Calculations on TlInBi2S4 in R-3m, rhombohedral (1:1 superlattice) with r2SCAN meta-GGA yield a mass density of 6.708 g/cm³, an average nearest-neighbor distance of 2.926 angstrom, a lattice constant a of 4.118 angstrom, a unit cell dimension c of 43.77 angstrom, a mean interatomic distance between thallium and its 6 nearest neighbouring atoms of 3.205 angstrom and a mean interatomic distance between indium and its 6 nearest neighbouring atoms of 3.099 angstrom.
With r2SCAN meta-GGA, we obtain for TiPtAg in P4/nmm, tetragonal a mass density of 11.93 g/cm³, an average nearest-neighbor distance of 2.681 angstrom, a lattice constant a of 3.372 angstrom, a unit cell dimension c of 8.595 angstrom and a mean bond length between the Ag site and its 14 nearest neighbours of 3.000 angstrom.
With r2SCAN meta-GGA, we obtain for CaNiCuSi in P-6m2, hexagonal a mass density of 4.589 g/cm³, an average nearest-neighbor distance of 2.472 angstrom, a lattice constant a of 4.019 angstrom, a unit cell dimension c of 9.852 angstrom and a mean bond length between the Ca site and its 14 nearest neighbours of 3.193 angstrom.
Calculations on Ti6P in P-31m, trigonal with r2SCAN meta-GGA yield a mass density of 4.273 g/cm³, an average nearest-neighbor distance of 2.358 angstrom, a lattice constant a of 5.251 angstrom, a unit cell dimension c of 5.178 angstrom and a mean bond length between the P site and its 6 nearest neighbours of 2.358 angstrom.
Calculations on CaLaCoCu in Amm2, orthorhombic with r2SCAN meta-GGA yield a mass density of 5.524 g/cm³, an average nearest-neighbor distance of 2.697 angstrom, a lattice constant a of 3.946 angstrom, a b lattice parameter of 4.016 angstrom, a unit cell dimension c of 11.43 angstrom and a mean bond length between the Co site and its 2 nearest neighbours of 2.447 angstrom.
Calculations on LaCN2Cl in P2_1/m, monoclinic with r2SCAN meta-GGA yield a mass density of 4.429 g/cm³, an average nearest-neighbor distance of 1.855 angstrom, a lattice constant a of 5.338 angstrom, a b lattice parameter of 4.036 angstrom, a unit cell dimension c of 7.588 angstrom and a β angle of the conventional unit cell of 100.4 degrees. In the lab, it shows a = 5.33, b = 4.03, c = 7.545 Å (single crystal, 293 K, single-crystal X-ray diffraction, on the paper's own axes).
Calculations on InAl3P2Bi2 in Cmm2, orthorhombic with r2SCAN meta-GGA yield a mass density of 5.184 g/cm³, an average nearest-neighbor distance of 2.527 angstrom, a lattice constant a of 8.418 angstrom, a b lattice parameter of 8.504 angstrom, a unit cell dimension c of 6.047 angstrom and a mean bond length between the Bi site and its 4 nearest neighbours of 2.725 angstrom.
Calculations on cubic double perovskite Sr2AlNbO6 (-0.8% strain applied along the [110] axis) with r2SCAN meta-GGA yield a mass density of 5.524 g/cm³, an average nearest-neighbor distance of 2.079 angstrom, a shortest center-to-vertex distance in the Sr coordination polyhedron of 2.731 angstrom, a distance from Sr to its farthest first-shell neighbor of 2.757 angstrom and a mean strain normal to the load axis of 0.190 %.
With HSE06 hybrid DFT, we obtain for Na3As in Pm-3m a mass density of 1.347 g/cm³, an average nearest-neighbor distance of 2.809 angstrom, a lattice constant a of 5.618 angstrom and a mean bond length between the Na site and its 2 nearest neighbours of 2.809 angstrom. Measurements on Na3As (P63/mmc) find a density of 2.36 g/cm³.
Calculations on AuGeAs in R3m, rhombohedral with r2SCAN meta-GGA yield a mass density of 7.877 g/cm³, an average nearest-neighbor distance of 2.416 angstrom, a lattice constant a of 3.744 angstrom, a unit cell dimension c of 17.94 angstrom and a mean bond length between the Ge site and its 4 nearest neighbours of 2.431 angstrom.
Calculations on rock-salt CdS (+1.5% strain applied along the [001] axis) with HSE06 hybrid DFT yield a mass density of 5.879 g/cm³, an average nearest-neighbor distance of 2.715 angstrom, a shortest center-to-vertex distance in the S coordination polyhedron of 2.715 angstrom, a distance from S to its farthest first-shell neighbor of 2.768 angstrom and a mean strain normal to the load axis of -0.419 %. Measurements on unstrained CdS (P63mc) find a density of 4.82 g/cm³ (300 K).
Calculations on BaCaTe2 in R3m, rhombohedral with r2SCAN meta-GGA yield a mass density of 4.724 g/cm³, an average nearest-neighbor distance of 3.296 angstrom, a lattice constant a of 4.657 angstrom, a unit cell dimension c of 24.30 angstrom and a mean bond length between the Ca site and its 6 nearest neighbours of 3.241 angstrom.
With r2SCAN meta-GGA, we obtain for Ca2CdSbBi in Cmc2_1, orthorhombic a mass density of 5.695 g/cm³, an average nearest-neighbor distance of 3.031 angstrom, a lattice constant a of 4.677 angstrom, a b lattice parameter of 17.77 angstrom, a unit cell dimension c of 7.344 angstrom and a mean bond length between the Cd site and its 4 nearest neighbours of 2.933 angstrom.
With r2SCAN meta-GGA, we obtain for Y2GaAlN4 in P3m1 a mass density of 4.750 g/cm³, an average nearest-neighbor distance of 2.025 angstrom, a lattice constant a of 3.472 angstrom, a unit cell dimension c of 11.07 angstrom and a mean bond length between the Y site and its 4 nearest neighbours of 2.208 angstrom.
Calculations on In5P2As3 in I-4m2, tetragonal with r2SCAN meta-GGA yield a mass density of 5.224 g/cm³, an average nearest-neighbor distance of 2.604 angstrom, a lattice constant a of 4.265 angstrom, a unit cell dimension c of 30.09 angstrom and a mean bond length between the In site and its 4 nearest neighbours of 2.610 angstrom.
With r2SCAN meta-GGA, we obtain for TiAuZnSn in Pmmm a mass density of 10.22 g/cm³, an average nearest-neighbor distance of 2.843 angstrom, a lattice constant a of 4.001 angstrom, a b lattice parameter of 4.040 angstrom, a unit cell dimension c of 4.312 angstrom and a mean bond length between the Sn site and its 12 nearest neighbours of 2.913 angstrom.
With HSE06 hybrid DFT, we obtain for CsPbBr2Cl in Cmc2_1, orthorhombic a mass density of 4.652 g/cm³, an average nearest-neighbor distance of 3.115 angstrom, a lattice constant a of 4.453 angstrom, a b lattice parameter of 14.88 angstrom, a unit cell dimension c of 11.53 angstrom and a mean interatomic distance between bromine and its 2 nearest neighbouring atoms of 3.039 angstrom.
With r2SCAN meta-GGA, we obtain for Cd2Hg5Te7 in R3m, rhombohedral a mass density of 7.098 g/cm³, an average nearest-neighbor distance of 2.843 angstrom, a lattice constant a of 4.648 angstrom, a unit cell dimension c of 79.55 angstrom and a mean bond length between the Cd site and its 4 nearest neighbours of 2.841 angstrom.
Calculations on Hf3ZrTa2Nb2Ge4 in C2 with r2SCAN meta-GGA yield a mass density of 11.06 g/cm³, an average nearest-neighbor distance of 2.758 angstrom, a lattice constant a of 5.451 angstrom, a b lattice parameter of 14.81 angstrom, a unit cell dimension c of 5.451 angstrom and a β angle of the conventional unit cell of 90.94 degrees.
With r2SCAN meta-GGA, we obtain for TaNbCo6 in Fm-3m, cubic (+3% equibiaxial strain in (110)) a mass density of 10.70 g/cm³, an average nearest-neighbor distance of 2.504 angstrom, a shortest center-to-vertex distance in the Nb coordination polyhedron of 2.504 angstrom, a distance from Nb to its farthest first-shell neighbor of 2.623 angstrom and a lattice strain perpendicular to the (110) planes of -1.673 %.
With r2SCAN meta-GGA, we obtain for ScGeS in P4/nmm, tetragonal a mass density of 4.558 g/cm³, an average nearest-neighbor distance of 2.609 angstrom, a lattice constant a of 3.609 angstrom, a unit cell dimension c of 8.373 angstrom and a mean bond length between the Sc site and its 9 nearest neighbours of 2.843 angstrom.
Calculations on SrZn3O4 in Pm-3m with HSE06 hybrid DFT yield a mass density of 6.088 g/cm³, an average nearest-neighbor distance of 2.280 angstrom, a lattice constant a of 4.561 angstrom and a mean bond length between the Zn site and its 6 nearest neighbours of 2.280 angstrom.
Calculations on Ga5NAs4 in I-4m2, tetragonal with r2SCAN meta-GGA yield a mass density of 5.493 g/cm³, an average nearest-neighbor distance of 2.330 angstrom, a lattice constant a of 3.859 angstrom, a unit cell dimension c of 26.88 angstrom and a mean bond length between the N site and its 4 nearest neighbours of 2.134 angstrom.
Calculations on PbCl3 in Fm-3m, cubic with HSE06 hybrid DFT yield a mass density of 3.349 g/cm³, an average nearest-neighbor distance of 2.577 angstrom, a lattice constant a of 10.75 angstrom and an average nearest-neighbor distance for chlorine atoms of 2.540 angstrom.
Calculations on NaAlP2Se4S2 in P1, triclinic with HSE06+D3 yield a mass density of 3.473 g/cm³, an average nearest-neighbor distance of 2.224 angstrom, a lattice constant a of 6.267 angstrom, a b lattice parameter of 6.303 angstrom, a unit cell dimension c of 7.137 angstrom and an average nearest-neighbor distance for selenium atoms of 2.195 angstrom.
With DFT (PBEsol), we obtain for LiSc3Pd4 in Im-3m, cubic a mass density of 7.138 g/cm³, an average nearest-neighbor distance of 2.778 angstrom, a lattice constant a of 6.415 angstrom, a mean interatomic distance between scandium and its 8 nearest neighbouring atoms of 2.778 angstrom and a mean interatomic distance between lithium and its 8 nearest neighbouring atoms of 2.778 angstrom.
With r2SCAN meta-GGA, we obtain for Hg7Se5Te2 in R-3m a mass density of 9.772 g/cm³, an average nearest-neighbor distance of 2.885 angstrom, a lattice constant a of 4.123 angstrom, a unit cell dimension c of 71.13 angstrom and a mean bond length between the Hg site and its 6 nearest neighbours of 2.923 angstrom.
Calculations on In2Al3As3P2 in R3m, rhombohedral with r2SCAN meta-GGA yield a mass density of 4.135 g/cm³, an average nearest-neighbor distance of 2.437 angstrom, a lattice constant a of 4.081 angstrom, a unit cell dimension c of 49.91 angstrom and a mean bond length between the P site and its 4 nearest neighbours of 2.485 angstrom.
With r2SCAN meta-GGA, we obtain for Zr3TaN in Pm-3m, cubic a mass density of 8.569 g/cm³, an average nearest-neighbor distance of 2.434 angstrom, a lattice constant a of 4.495 angstrom and a mean bond length between the Zr site and its 2 nearest neighbours of 2.247 angstrom.
Calculations on Ag2ZnSe4 in I41/a with r2SCAN meta-GGA yield a mass density of 6.470 g/cm³, an average nearest-neighbor distance of 2.521 angstrom, a lattice constant a of 6.825 angstrom, a unit cell dimension c of 13.16 angstrom and a mean bond length between the Zn site and its 8 nearest neighbours of 2.897 angstrom.
With DFT (PBEsol), we obtain for TaNi5 in Cmmm, orthorhombic a mass density of 11.52 g/cm³, an average nearest-neighbor distance of 2.487 angstrom, a lattice constant a of 3.589 angstrom, a b lattice parameter of 10.58 angstrom, a unit cell dimension c of 3.602 angstrom and a mean bond length between the Ta site and its 12 nearest neighbours of 2.538 angstrom.
Calculations on ZnCdGeSiAs4 in I-4, tetragonal with r2SCAN meta-GGA yield a mass density of 5.149 g/cm³, an average nearest-neighbor distance of 2.436 angstrom, a lattice constant a of 5.637 angstrom, a unit cell dimension c of 11.74 angstrom, a mean interatomic distance between zinc and its 4 nearest neighbouring atoms of 2.436 angstrom and a mean interatomic distance between cadmium and its 4 nearest neighbouring atoms of 2.588 angstrom.